| formula | symmetry | system | method | V/N [Å³ per atom] | experiment |
|---|---|---|---|---|---|
| Cu$_{2}$AlBSe$_{4}$ | I$\bar{4}$, #82 | -3% uniaxial strain along [001] | PBEsol | 18.7 | - |
| Ga$_{4}$Al$_{3}$PAs$_{6}$ | R3m, #160 | +1.5% uniaxial strain along [0001] | SevenNet-0 (machine-learned potential) | 23.4 | - |
| K$_{4}$SSe | P4/mmm, #123 | - | PBEsol+D3(BJ) | 32.5 | - |
| MoSi2-type Au$_{2}$Al | - | -1% biaxial strain in the (001) plane | SOGGA | 15.8 | - |
| BaAuAl$_{6}$ | P4/mmm, #123 | - | r²SCAN | 21.2 | - |
| Cs$_{3}$RbAu$_{2}$Sb$_{2}$ | Pm, #6 | - | r2SCAN+SOC | 41.6 | - |
| Mo2Si | I4/mcm | - | HSE06 | 14.2 | - |
| stannite Cu2CdSnS4 | I-42m | +2.4% uniaxial strain along [001] | PBEsol | 20.8 | - |
| Sr5MgN2Sb2 | I4/mmm | - | LDA | 24.2 | - |
| MoSi2-type Ti$_{2}$Pd | I4/mmm, #139 | -4.5% biaxial strain in the (100) plane | HSE06 | 15.1 | unstrained Ti2Pd (I4/mmm): volume = 16.00 Å³/atom (diffraction) |
| ZrCuSn | P-6m2 | - | r²SCAN | 18.8 | - |
| Ga3Sb2 | P-3m1 | - | r²SCAN | 25.3 | - |